Crystal, Space group, System, Theory, Remark, Result, expt.
bare Mo(110) slab, -, "reaction MoCl5 → MoCl4* + Cl* at a full inhibitor layer of methanethiol (bound by MeSH → CH3S* + ½ H2; 7.8 per nm²), less one molecule per cell,, 1.54 nm² cell, gas at 10 Pa", transition-state theory on optB88-vdW//r²SCAN+rVV10, "not checked against measurements; each molecule is taken to wait as the bound ion; from a constrained structure, not a true saddle; the inhibitors move aside, over an unknown barrier; with estimated vibrations", base-10 logarithm of the reverse rate coefficient in s⁻¹ at 400 °C 11.1, -
nickel (Ni), "Fm-3m, no. 225", ferromagnetic, RPBE, -, unit-cell parameter a 3.554 Å, a = 3.524 Å (diffraction)
gas-phase reaction MoCpMe(CO)3 + NH3 → MoMe(NH2)(CO)3 + CpH, -, -, PBE0-D3(BJ), not checked against measurements; the saddle lies below the separated products; the barrier from the reactants' complex may be much higher, "ΔH^‡ at 298 K for one step, referenced to isolated reactants 197.7 kJ mol⁻¹; entropy of the transition state relative to the separated reactants at 298 K and 1 bar, single step -139 J/(mol K)", -
Al, Fm-3m, Ti on Al's site, r²SCAN, the same calculation in PBEsol missed its lab check, "Ω_rel 0.6 Å^3; strain derivative of the formation energy under tensile biaxial strain in the (111) plane -4 meV/%; strain coefficient of the formation energy for uniaxial stress along [100], tension positive -1 meV/%", -
amorphous HfO2 with 6.7 OH per nm², -, "reaction Ru(tmm)(CO)3 → Ru(tmm)(CO)2* + CO (Ru(tmm)(CO)3 = tricarbonyl(trimethylenemethane)ruthenium) at a full inhibitor layer of butylphosphonic acid (bound by BuPO3H2 + OH* → PC4H10O3* + H2O; 3.3 per nm²), 1.19 nm² cell, gas at 10 Pa", transition-state theory on r²SCAN+rVV10, not checked against measurements; a higher saddle may lie on the way; an unconfirmed saddle; an upper limit; assumes that the by-product leaves freely; one patch of a glass that a learned potential made; the final products' energy is unknown; with estimated vibrations, "common logarithm of the net per-site reaction rate in s⁻¹ at 150 °C, competition from other reactions ignored -33.6; common logarithm of the net per-site reaction rate in s⁻¹ at 250 °C, competition from other reactions ignored -27.3; common logarithm of the net per-site reaction rate in s⁻¹ at 350 °C, competition from other reactions ignored -22.9", -
"loss of one Cl atom from adsorbed MoCl3 to the surface, forming MoCl2* and Cl*, on Si-terminated Mo3Si(110)", -, -, harmonic transition-state theory on rev-vdW-DF2, this method missed its lab check on barriers; no saddle was found on the path, "log10(kf/s⁻¹) at 200 °C 11.2; log10(kf/s⁻¹) at 300 °C 11.7; log10(kf/s⁻¹) at 400 °C 12.0; log10 kb (s⁻¹ per site, unit coverages) at 300 °C 11.5", -
zinc-blende GaAs, F-43m, "C on As's site next to interstitial H, charge 0, C3v symmetry", r²SCAN, -, "bond length r(C–H) at the defect centre (64-site cell, one-point Brillouin-zone sampling) 1.110 Å; net μ_spin 0 μ_B", -
gaseous SnMe3(acac), -, name: (acetylacetonato)trimethyltin, binary-encounter-Bethe (BEB) theory on Hartree-Fock orbitals with an ωB97M-V threshold, not checked against measurements, total electron ionization (EI) cross-section maximum 26.3 Å²; peak position of the electron-impact ionization cross section 76 eV, -